DFT results

| formula | space group | system | experimental value | theory | remark | result |
|---|---|---|---|---|---|---|
| In3AlN3P(11-20) slab | P3m1, #156 | 8.9 Å thick | - | r²SCAN | - | average nearest-neighbour interatomic distance 2.073 Å; geometric slab thickness excluding atomic radii 8.785 Å; separation of the closest pair of atoms 1.784 Å |
| Sn3O4 | P21/c | Br substituting for O (site 1 of 2), 1 in 16 | - | r2SCAN+D3(BJ) | - | substitution energy 4.3 eV |
| Co2NiAl3(11-20) slab | P3m1, #156 | 6.7 Å thick | - | PBEsol | - | net spin moment 0.4 μB/atom |
| B-Nb2O5 | C2/c | Ga substituting for Nb, 1 in 8 | - | PBEsol | - | substitution energy 7.6 eV |
| orthorhombic perovskite strontium zirconium trioxide | Pnma, #62 | - | - | DD-RSH-CAM | - | theoretical max. energy gap near EF 6.590 eV; theoretical E_LUMO − E_HOMO 6.590 eV |
| hexagonal LiO | P63/mmc | - | a = 3.183, c = 7.726 Å (diffraction) | r²SCAN | - | cell length a 3.112 Å; unit cell dimension c 7.595 Å |
| MgSn2Sb2 | Cmc21 | (100) surface, 4.7 Å film | - | r²SCAN | - | surface energy per unit area 0.3 J m⁻² |
| MgGeAs2 (magnesium germanium diarsenide) | I-42d, #122 | Ta_Ge center, substitution level 1/8 | - | HSE06 | - | theoretical E_LUMO − E_HOMO 0.774 eV; total spin magnetic moment of the cell 1 μ_B; largest atomic spin magnetic moment 0.585 μ_B |
| TaNb6In | Pm-3, #200 | Ag_In center, substitution level 1/4 | - | r2SCAN+SOC | - | substitution energy 1.3 eV |
| HfTi3O8 | Immm, #71 | neutral V_O center (site 2 of 3), 36-site supercell, all Δμ = 0 relative to the elemental phases | - | MACE-MPA-0 (machine-learned potential) | - | formation energy E_f 4.2 eV |
| CaIrO3-type magnesium metasilicate | - | - | MgSiO3 (Pbca): volume = 10.41 Å³/atom (diffraction) | r2SCAN+rVV10 | - | volume 8 A^3/atom |
| TiSnPtS6 | Cm | neutral S vacancy (next to 2 Pt and 1 Ti), 27-atom cell, from the pure elements | - | LDA | doubtful: it includes the strain energy of another functional's geometry | formation energy E_f 2.3 eV |
| Ta5Ga3(100) slab | I4/mcm, #140 | 10.2 Å thick | - | PBEsol | - | vacuum work function 4.5 eV |
| 2H-niobium(IV) telluride | - | neutral V_Nb center, calculated in a cell of 24 atoms | - | HSE06+D3(BJ) | - | N(E) within ~0.4 eV of EF 0.434 states/eV per atom |
| Ga2B3N3As2 | Cm, #8 | - | - | PET-OMat-S (machine-learned potential) | - | compression modulus 157 GPa |
| Ag2HgSnS2Te2 | C2, #5 | - | - | r²SCAN | - | cell length a 13.76 Å; b lattice parameter 6.087 Å; unit cell dimension c 6.089 Å |
| YAgSTe | P21 | - | - | r²SCAN | - | compression modulus 56 GPa |
| Bi5AsSb2Se4Te8 | Pm, #6 | - | - | HSE06+D3 | - | crystal density 7.132 g/cm^3; average nearest-neighbour interatomic distance 2.904 Å; cell length a 7.363 Å; b lattice parameter 4.214 Å; unit cell dimension c 20.41 Å; β angle of the conventional unit cell 96.91 deg |
| ScNbC2 | P63/mmc, #194 | - | - | r²SCAN | - | theoretical band-gap energy 0.0 eV |
| ZnP2 (zinc diphosphide) | Pna21, #33 | (100) surface, 9.2 Å thick | - | r²SCAN | - | surface energy per unit area 0.6 J m⁻² |
| YScN2(001) slab | I41/amd, #141 | 13.9 Å thick | - | TASK | - | ionisation energy 2.8 eV |
| Zr3TiN4(100) slab | I4/mmm, #139 | 11.2 Å thick | - | PBEsol | - | surface energy per unit area 1.5 J m⁻² |
| RbCrSnSe4 | Pm, #6 | neutral V_Se center (site 1 of 4), calculated in a cell of 28 atoms | - | PBEsol+DMFT | - | maximum PM-phase persistent d-shell moment 3.897 μ_B; instantaneous d-shell moment (maximum over sites) 4.018 μ_B |
| Cu2AgNi3O6 | C2/m, #12 | - | - | HSE06 | - | net spin moment 0.2 μB/atom |
| NaSr2Ta3O9 | P-3m1, #164 | neutral V_Ta center (site 2 of 2), 30-site supercell, all Δμ = 0 relative to the elemental phases | - | r²SCAN | - | formation energy E_f 5.5 eV |
| GaPb5STe5 | P1 | far pair | - | r²SCAN | doubtful: the reference from which the result counts may be unsound | binding energy Eb of the defect pair (negative for attraction) -0.583 eV |
| Ag2PbGeS4 | Ama2 | - | band gap = 1.82 eV (absorption onset) | AM05 | - | theoretical max. energy gap near EF 1.359 eV; theoretical E_LUMO − E_HOMO 1.359 eV |
| CuSe2Cl | P21/c, #14 | two-dimensional crystal, 5 ML | - | HISS+SOC | - | electron band mass 0.99 m0 |
| β-barium fluorozirconate | - | - | volume = 15.02 Å³/atom (293 K, diffraction) | PBEsol | - | volume 15 A^3/atom |
| YZrGe(100) slab | I4/mmm, #139 | 8.2 Å thick | - | r2SCAN+SOC | - | surface energy per unit area 1.5 J m⁻² |
| In3Ga3SeTe5 | Cm, #8 | two-dimensional crystal, layer count 1 | - | mBEEF | doubtful | ionisation energy 5.5 eV |
| Pd2AuBi4 | R-3m, #166 | - | - | HISS | - | N(E) within ~0.4 eV of EF 0.313 states/eV per atom |